Calculated properties

| formula | symmetry | system | functional | volume [Å³/atom] | experimental value |
|---|---|---|---|---|---|
| In<sub>2</sub>SbAs | P2<sub>1</sub>2<sub>1</sub>2<sub>1</sub> | - | r2SCAN+rVV10 | 33.0 | - |
| B2 O5 Tl2 Zn1 | P-1, no. 2 | - | DFT-r2SCAN | 15.4 | - |
| Bi3SbTeSe3S4 | Cm | - | vdW-DF-cx | 26.4 | - |
| Cs2TiO3 | Cmcm | - | DFT-HSE06 | 23.6 | - |
| lisiguangite (BiCuPtS<sub>3</sub>) | - | - | DFT-HSE06 | 20.6 | volume = 20.32 Å³/atom (diffraction) |
| IrAsSe | R-3 | - | r2SCAN+rVV10 | 17.6 | - |
| Cs2GaPaSe5 | C2/m | - | r2SCAN+rVV10 | 34.9 | - |
| Al<sub>7</sub>TiTa<sub>16</sub>O<sub>48</sub> | Fmmm | - | DFT-r2SCAN | 10.8 | - |
| W<sub>2</sub>CrZn<sub>3</sub>Al<sub>6</sub> | P2<sub>1</sub>/m | - | r2SCAN+rVV10 | 14.4 | - |
| ZnAlSbTe | Pca21 | - | r2SCAN+rVV10 | 28.6 | - |
| Mg<sub>3</sub>Ni<sub>7</sub>B<sub>2</sub>C | Cm | treated as non-magnetic | DFT-r2SCAN | 11.2 | - |
| CuAu<sub>2</sub>V<sub>3</sub>O<sub>12</sub> | C2/c | - | r2SCAN+U | 15.3 | - |
| Fr<sub>3</sub>SbTe<sub>3</sub> | C2/c | - | r2SCAN+D4 | 49.1 | - |
| Ag<sub>11</sub>V<sub>12</sub>O<sub>36</sub> | C2 | - | r2SCAN+U | 14.6 | - |
| MgGa<sub>3</sub>As<sub>3</sub>Te | R3m | - | r2SCAN+rVV10 | 25.0 | - |
| CuBe<sub>3</sub>AlO<sub>5</sub> | R3m | - | DFT-PBEsol | 8.0 | - |